At the GGA-PBEsol level, Pb3Si3Ge2 [No. 25] shows a V/N of 27.5 Å^3/atom.

According to r2SCAN meta-GGA, Te2SeSO8 [No. 8] (+2% biaxial strain parallel to (010)) has a V/N of 16.0 Å^3/atom.

At the optPBE-vdW level, Mg3Y [I4/mmm] shows a V/N of 24.9 Å^3/atom.

According to r2SCAN meta-GGA, BeHgS2 [P-4m2] has a V/N of 19.6 Å^3/atom.

At the DFT-LDA level, Ca2ZnSn intermetallic [No. 123] shows a V/N of 24.3 Å^3/atom.

At the r²SCAN+SOC level, In3GaAlSb5 [Cm] shows a V/N of 32.6 Å^3/atom.

When unstrained PdSe2 (Pbca) is measured, the volume is 21.20 Å³/atom (diffraction). At the rev-vdW-DF2 level, 1T-PdSe2 [P-3m1] (+1% uniaxial strain along [0001]) shows a V/N of 20.6 Å^3/atom.

At the HSE06 hybrid DFT level, Cs2SN2 [No. 166] shows a V/N of 30.0 Å^3/atom.